{"formula": "NaLiNb2O6", "sg": "R3, rhombohedral", "xc": "DFT (PBEsol)", "volume [Å³ per atom]": 11}
{"formula": "Lu2Al2GeSi", "sg": "Imm2, orthorhombic", "xc": "MACE-MPA-0 (machine-learned potential)", "volume [Å³ per atom]": 20}
{"formula": "InGaAl2N4", "sg": "Pm, monoclinic", "xc": "PET-OMat-S (machine-learned potential)", "volume [Å³ per atom]": 12}
{"formula": "WReS2TeSe", "sg": "Pm", "xc": "PBE+D3(BJ)", "volume [Å³ per atom]": 19}
{"formula": "α-Sr2VO4", "sg": "I4/mmm, tetragonal", "xc": "DFT (PBEsol)", "volume [Å³ per atom]": 13, "experiment": "volume 13.22 Å³/atom (diffraction)"}
{"formula": "Hf2PtNiSn2", "sg": "R3m, rhombohedral", "xc": "PET-OMat-S (machine-learned potential)", "volume [Å³ per atom]": 20}
{"formula": "W2TiMoSi8", "sg": "P-1", "xc": "MACE-MPA-0 (machine-learned potential)", "volume [Å³ per atom]": 13}
{"formula": "rock-salt AgCl", "sg": "Fm-3m, cubic", "xc": "PET-MAD-S 1.6 (machine-learned potential)", "volume [Å³ per atom]": 21, "experiment": "volume 21.33 Å³/atom (diffraction)"}